DFT results

SnGe5 (#156), at 1.5 GPa | LDA (remark: without LO-TO splitting) | highest phonon wavenumber at q = 0 (without LO–TO splitting): 288 cm^-1
Fe2GaGe (#225) | HSE06 (remark: without LO-TO splitting) | highest phonon wavenumber at q = 0 (without LO–TO splitting): 254 cm^-1
zinc-blende SiGe (F-43m), +2.4% biaxial strain in the (111) plane | PBEsol (remark: without LO-TO splitting) | highest phonon wavenumber at q = 0 (without LO–TO splitting): 400 cm^-1 [measured: Si0.5Ge0.5 (diamond-type random alloy, Fd-3m): highest zone-centre phonon 490 cm⁻¹ (film, 300 K, Raman scattering)]
Co2FeAl (#123) | r2SCAN (remark: without LO-TO splitting) | highest phonon wavenumber at q = 0 (without LO–TO splitting): 379 cm^-1
In4Al2AsSb5 (#156) | PBEsol (remark: without LO-TO splitting) | highest phonon wavenumber at q = 0 (without LO–TO splitting): 312 cm^-1
RaTe (#225) | r2SCAN (remark: without LO-TO splitting) | highest phonon wavenumber at q = 0 (without LO–TO splitting): 80 cm^-1
ordered Cd0.8Hg0.2S0.8Te0.2 (#44), biaxially strained by +1% in the (001) plane | HSE06 (remark: without LO-TO splitting) | highest phonon wavenumber at q = 0 (without LO–TO splitting): 271 cm^-1
Cu3Au-type Ni3Sn | HSE06 (remark: without LO-TO splitting) | highest phonon wavenumber at q = 0 (without LO–TO splitting): 257 cm^-1
Pt5Au (#123), biaxially strained by -2.4% in the (001) plane | HSE06 (remark: without LO-TO splitting) | highest phonon wavenumber at q = 0 (without LO–TO splitting): 177 cm^-1
ordered In2S2.5Te0.5 (#12) | PBEsol (remark: without LO-TO splitting) | highest phonon wavenumber at q = 0 (without LO–TO splitting): 325 cm^-1
Rh2In2Sn (#164), biaxially strained by +3% in the (0001) plane | HSE06 (remark: without LO-TO splitting) | highest phonon wavenumber at q = 0 (without LO–TO splitting): 203 cm^-1
BaMg2Cu2 (I4/mmm) | PBEsol (remark: without LO-TO splitting) | highest phonon wavenumber at q = 0 (without LO–TO splitting): 249 cm^-1
Al4NAs2P (#82) | r2SCAN (remark: without LO-TO splitting) | highest phonon wavenumber at q = 0 (without LO–TO splitting): 583 cm^-1
Ca2SF2 (#164), [0001]–[1-100] shear strain: +1.5% | vdW-DF2 (remark: without LO-TO splitting) | highest phonon wavenumber at q = 0 (without LO–TO splitting): 319 cm^-1
AgTlTe (#187) | r2SCAN (remark: without LO-TO splitting) | highest phonon wavenumber at q = 0 (without LO–TO splitting): 143 cm^-1
In2Al5N4As3 (#160) | MACE-MPA-0 (machine-learned potential) (remark: doubtful: it relaxed to a cell whose proportions differ from the given one's by over 8%; without LO-TO splitting) | highest phonon wavenumber at q = 0 (without LO–TO splitting): 673 cm^-1
Cu2B2S3Se (C2), +1% biaxial strain in the (001) plane | PBEsol (remark: without LO-TO splitting) | highest phonon wavenumber at q = 0 (without LO–TO splitting): 636 cm^-1
CdI2-type SiS2, biaxially strained by +3% in the (0001) plane | MACE-MPA-0+D3(BJ) (machine-learned potential) (remark: without LO-TO splitting) | highest phonon wavenumber at q = 0 (without LO–TO splitting): 465 cm^-1 [measured: unstrained SiS2 (bulk chain structure of edge-sharing tetrahedra, Ibam): highest zone-centre phonon 630 cm⁻¹ (Raman)]
Ag2CuAl6 (P-3m1) | PBEsol (remark: without LO-TO splitting) | highest phonon wavenumber at q = 0 (without LO–TO splitting): 285 cm^-1
BaMg2AgAl (#107) | HSE06 (remark: without LO-TO splitting) | highest phonon wavenumber at q = 0 (without LO–TO splitting): 256 cm^-1
L12 NbRh3, biaxially strained by +3% in the (110) plane | PET-OMat-S (machine-learned potential) (remark: without LO-TO splitting) | highest phonon wavenumber at q = 0 (without LO–TO splitting): 217 cm^-1
Co2SbAsO2 (#4) | r2SCAN (remark: without LO-TO splitting) | highest phonon wavenumber at q = 0 (without LO–TO splitting): 565 cm^-1
AgLiSn2Br6 (#146) | PBEsol (remark: without LO-TO splitting) | highest phonon wavenumber at q = 0 (without LO–TO splitting): 216 cm^-1
ReVS3Se (#156) | r2SCAN+D3(BJ) (remark: without LO-TO splitting) | highest phonon wavenumber at q = 0 (without LO–TO splitting): 434 cm^-1